Calculated properties

Compound; Symmetry; System; Functional; Remark; Result; measured
Ta2W3C5; Amm2; neutral Ta vacancy, 30-atom cell, from the pure elements; GGA-PBEsol; -; defect formation energy 5.66 eV; -
Zn2Cd3MgO6; Pm; iron dopant on a zinc site (site 1 of 2), substitution level 1/4; GGA-PBEsol; -; substitutional energy 0.89 eV; -
Ta4AlGe; I422; -; r²SCAN; -; cell volume per atom 16.8 Å³ per atom; -
GaRhCaSr; -; (11-20) slab, thickness t ≈ 11 Å (ordered-cell indices), Sn substitution at the outermost Ga sites; GGA-PBEsol; -; "average nearest-neighbour interatomic distance 2.702 angstrom; vertical height h between the lowest and highest atoms 9.302 angstrom; minimum distance d_min from a substitution site to any atom in the rest of the slab 2.576 angstrom"; -
Au6AgIn2; P42/mnm; (100) surface, 13.3 Å film; vdW-DF-cx; -; density of states N(E) averaged over approximately EF ± 0.2 eV 0.343 states/eV per atom; -
Ga5YLa4; P4/mmm; (110) surface, t_film = 7.8 Å; AM05; -; density of states N(E) averaged over approximately EF ± 0.2 eV 1.171 states/eV per atom; -
AlAuNb4C2; P-6m2; (11-20) surface, t_film = 7.8 Å; GGA-PBEsol; -; electron work function 3.75 eV; -
AuBa2; I4/mmm; neutral interstitial barium, supercell size: 27 atoms, chemical potential limit: Ba-rich; PET-OMat-S (machine-learned potential); -; defect formation energy 2.39 eV; -
Co3Ru3MoW; P-6m2; rhodium dopant on a ruthenium site, substitution level 1/9; WC; doubtful: it includes the strain energy of another functional's geometry; substitutional energy -0.39 eV; -
Sn6Ge5Si; P3m1; Ga substituting for Ge (site 2 of 5), 1 in 15; SCAN; doubtful: it includes the strain energy of another functional's geometry; substitutional energy -0.46 eV; -
titanium disulfide; -; tantalum dopant on a titanium site in a sheet, doped with 25% tantalum; r²SCAN; -; electron work function 5.54 eV; -
WSSe; P-6m2; iron dopant on a tungsten site (next to 6 S), substitution level 1/8; PET-OMat-S+D3(BJ) (machine-learned potential); -; substitutional energy 2.36 eV; -
γ-titanium aluminide; P4/mmm; hafnium dopant on a titanium site, substitution level 1/16; GGA-PBEsol; -; density of states N(E) averaged over approximately EF ± 0.4 eV 0.893 states/eV per atom; -
Zn15Rh; P312; neutral boron interstitial, 48-atom supercell; GGA-PBEsol; -; density of states N(E) averaged over approximately EF ± 0.4 eV 0.222 states/eV per atom; -
ordered Mg0.25Cd0.25Zn0.5Te0.25Se0.75; Pm; -; HSE; -; "crystal density 4.885 g cm⁻³; average nearest-neighbour interatomic distance 2.549 angstrom; unit-cell parameter a 7.308 angstrom; length of lattice vector b 4.223 angstrom; lattice parameter c 14.14 angstrom; cell angle beta (conventional cell) 100.0 °"; -
WRh2; I41/amd; (001) surface, 5.7 Å film; SG4; -; density of states N(E) averaged over approximately EF ± 0.2 eV 1.252 states/eV per atom; -
MgYScAl; F-43m; (110) surface, 10.0 Å film; r²SCAN; -; density of states N(E) averaged over approximately EF ± 0.2 eV 0.862 states/eV per atom; -
TiHf2Mg3N6; -; (100) slab, ≈13-Å-thick layer, indices in the ordered crystal's lattice basis; GW (G₀W₀@r²SCAN); -; calculated Eg^dir 2.438 eV; -
Sc2AsSe; P6_3/mmc; tungsten dopant on a scandium site, substitution level 1/16; r²SCAN; -; density of states N(E) averaged over approximately EF ± 0.4 eV 0.386 states/eV per atom; -
Pb2FeTaO6; I4/m; -; LDA+U+SOC; not the ground state; "largest local magnetic moment (spin contribution) 4.267 Bohr magnetons; largest magnitude of the atomic orbital moment μL 0.018 Bohr magnetons"; Pb2FeTaO6 (alloy, R3m): ordered moment = 3.08 μB (for Fe, 10 K, neutron powder diffraction)
ordered ZnS0.25Se0.75; P-43m; arsenic dopant on a sulfur site, substitution level 1/4; vdW-DF; doubtful: it includes the strain energy of another functional's geometry; substitutional energy 2.58 eV; -
HoIn3; Pm-3m; (111) surface, 5.3 Å film; GGA-PBEsol; -; surface energy per unit area 0.80 J/m2; -
Cd4BeS5; I-4; -; WC; doubtful: it includes the strain energy of another functional's geometry; formation energy from the elements -0.71 eV atom⁻¹; -
In3Ir2Ti3; P-62m; (10-10) surface, t_film = 12.6 Å; GGA-PBEsol; -; electron work function 4.23 eV; -